{"compound": "γ-WO₃", "method": "BEEF-vdW", "cell length a [Å]": 7.447, "lattice constant b [Å]": 7.718, "cell parameter along the c axis [Å]": 10.872, "β angle [deg]": 133.12, "measured": "a = 7.297, b = 7.528, c = 7.68 Å (monoclinic, powder, P21/n setting, XRD Rietveld refinement, on the paper's own axes)"}
{"compound": "Zn3P2S8", "space_group": "P-4n2", "method": "HSE06", "cell length a [Å]": 7.908, "cell parameter along the c axis [Å]": 9.109, "measured": "a = 7.823, c = 9.053 Å (diffraction)"}
{"compound": "monoclinic CsLaP₄O₁₂", "space_group": "P2₁", "method": "LDA", "cell length a [Å]": 7.155, "lattice constant b [Å]": 9.208, "cell parameter along the c axis [Å]": 8.728, "β angle [deg]": 99.02}
{"compound": "hexagonal Ti₅Ge₃", "space_group": "P6₃/mcm", "method": "vdW-DF3-opt2", "cell length a [Å]": 7.532, "cell parameter along the c axis [Å]": 5.171, "measured": "a = 7.552, c = 5.234 Å (Mn5Si3 type (D8_8), X-ray diffraction)"}
{"compound": "tetragonal TiBe₁₂", "method": "SCAN", "cell length a [Å]": 7.315, "cell parameter along the c axis [Å]": 4.161, "measured": "a = 7.35, c = 4.19 Å (D2b, alternative cell to larger D2a cell)"}
{"compound": "cubic MnGa₄", "space_group": "Im-3m", "method": "vdW-DF-cx", "cell length a [Å]": 5.539, "measured": "a = 5.596 Å (cubic PtHg4 type, 300 K, powder X-ray diffraction)"}
{"compound": "spinel ZnCr2S4", "space_group": "Fd-3m", "method": "PBE+D3", "remark": "D3 may have made this false", "cell length a [Å]": 9.965, "measured": "a = 9.983 Å (spinel)"}
{"compound": "C15 TaCo₂", "method": "AM05", "cell length a [Å]": 6.634, "measured": "a = 6.71 Å (diffraction)"}
{"compound": "Cd4As2I3", "space_group": "Pa-3", "method": "PBEsol", "cell length a [Å]": 12.960, "measured": "a = 12.993 Å (diffraction)"}
{"compound": "cubic Li₂O", "space_group": "Fm-3m", "method": "revPBE", "cell length a [Å]": 4.685, "measured": "a = 4.61 Å (fluorite)"}
{"compound": "cubic KB₆", "space_group": "Pm-3m", "method": "r2SCAN", "cell length a [Å]": 4.214, "measured": "a = 4.232 Å"}
{"compound": "monoclinic Cs₂CO₃", "space_group": "P2₁/c", "method": "RPBE", "cell length a [Å]": 6.403, "lattice constant b [Å]": 10.908, "cell parameter along the c axis [Å]": 8.584, "β angle [deg]": 90.30}
{"compound": "cubic Bi₁₂GeO₂₀", "space_group": "I23", "method": "MS2", "cell length a [Å]": 10.131, "measured": "a = 10.143 Å (cubic, single crystal)"}
{"compound": "tetragonal LuAu₂", "space_group": "I4/mmm", "method": "BEEF-vdW", "cell length a [Å]": 3.713, "cell parameter along the c axis [Å]": 9.090, "measured": "a = 3.623, c = 8.875 Å (MoSi2 type)"}
{"compound": "orthorhombic BaCoF₄", "space_group": "Cmc2₁", "method": "HSEsol", "cell length a [Å]": 4.135, "lattice constant b [Å]": 14.525, "cell parameter along the c axis [Å]": 5.827, "measured": "a = 4.21, b = 14.628, c = 5.852 Å (diffraction, on the paper's own axes)"}
{"compound": "cubic Laves phase NbCr₂", "method": "vdW-DF-cx", "cell length a [Å]": 6.878, "measured": "a = 6.991 Å (polycrystal, powder X-ray diffraction)"}